First-principles data

tetragonal Zn2SnPbSb4 (I-4), at 1.5 GPa / HSE / volume 31.4 Å3/atom
rhombohedral CaGeSe2 (R-3m) / WC / volume 23.8 Å3/atom
hexagonal NbRuZn (P63/mmc) / HSE / volume 14.9 Å3/atom
cubic Li2AuGe (F-43m) / optB88-vdW / volume 15.4 Å3/atom; vs observed: volume 14.68 Å³/atom (diffraction)
orthorhombic PtCd3 (Pmmm) / r²SCAN-L / volume 19.2 Å3/atom
orthorhombic Mg2ZrO4 (Pbam) / r²SCAN+D3(BJ) / volume 11.3 Å3/atom
hexagonal MgTi4InN2 (P-6m2) / rVV10 / volume 14.8 Å3/atom
Hg2SeS (C2/m) / PET-OMat-S (machine-learned potential) / volume 26.6 Å3/atom
rhombohedral aluminium monosulfide (AlS) (R-3m) / rev-vdW-DF2 / volume 21.9 Å3/atom
NiCu3Al4 (P4/mmm) / GGA-PBEsol / volume 12.5 Å3/atom
cubic AuAt (F-43m) / HSE / volume 37.0 Å3/atom
tetragonal Li2MgZnAs2 (P-4m2) / BLYP / volume 19.7 Å3/atom